formula; space group; system; experiment; theory; remark; result
orthorhombic CaVO₃; -; -; -; harmonic phonons in HSE06 (with PBEsol+U's Born charges); -; "root-mean-square displacement of O along one axis at 298 K by HSE06 0.078 Å; mean frequency of O's phonons by HSE06 423 cm⁻¹"
barium azide (Ba(N₃)₂); P2₁/m, No. 11; -; -; r2SCAN; -; calculated band gap 4.26 eV
stannite Cu2ZnSiTe4; I-42m; -; -; r2SCAN; -; "lattice thermal conductivity along a at 300 K by the Boltzmann equation in r2SCAN 9.25 W/(m K); lattice thermal conductivity along b at 300 K by the Boltzmann equation in r2SCAN 9.25 W/(m K); lattice thermal conductivity along c at 300 K by the Boltzmann equation in r2SCAN 7.32 W/(m K); free path beyond which half of the heat is carried at 300 K by the Boltzmann equation in r2SCAN 143.9 nm; mean lattice thermal conductivity with one isotope of each element at 300 K by the Boltzmann equation in r2SCAN 8.83 W/(m K); share of the heat-carrying phonons' scattering that is by four-phonon collisions in r2SCAN at 300 K 15.3 %"
LiBeP; P4/nmm, No. 129; -; -; r2SCAN; -; electronic permittivity by r2SCAN 7.49
Ca₄Co₃C₅; P-1, No. 2; -; -; HSE06; -; calculated least direct gap 0.58 eV
beta-gallium(III) selenide; Cc, No. 9; -; band gap = 2.28 eV (optical absorption edge); HSE06; -; calculated band gap 2.10 eV
Na₃Co₂AlO₆; P-3m1, No. 164; -; -; r2SCAN+U, of the electrons alone, at long wavelengths; -; "birefringence 0.437; refractive index 2.039"
CdBeS2; Pna21; (120) surface; -; r2SCAN+rVV10; -; surface energy 0.64 J/m2
CaAu₈Bi₃; R3m, No. 160; -; -; r2SCAN+rVV10; -; volume 21.1 Å³/atom
zircon-type thulium vanadate; -; -; band gap = 3.7 eV (optical measurement); HSE06; 4f levels left out; calculated band gap 4.47 eV
Bi₃AsTe₃S₃; P1, No. 1; temperature: 300; -; r2SCAN+rVV10; -; lattice thermal conductivity along c at 300 K by the Boltzmann equation in r2SCAN 1.52 W/(m K)
Ti₂NbZn; Fm-3m, No. 225; (111) face; -; r2SCAN+rVV10; -; work function 3.95 eV
MgBeGe₂As₄; I-4, No. 82; -; -; r2SCAN, on the structure from B3LYP, of the electrons alone, at long wavelengths; -; "refractive index in r2SCAN 3.406; birefringence in r2SCAN 0.087"
Zn₂BeO₃; Cmc2₁, No. 36; temperature: 600, bands: hse06, carriers: electrons, doping: 19; -; strained cells' levels (r2SCAN, without spin-orbit coupling); -; electrons' deformation potential 4.4 eV
Sc3As2S; Immm; -; -; anisotropic Eliashberg theory in r2SCAN; -; superconducting temperature by anisotropic Eliashberg theory in r2SCAN, with any correction for spin-orbit coupling 0.0 K
CuInSeS; Cc, No. 9; -; -; a fit to the RPA's screening (on r2SCAN's bands); -; inverse range of the screening 1.21 Å⁻¹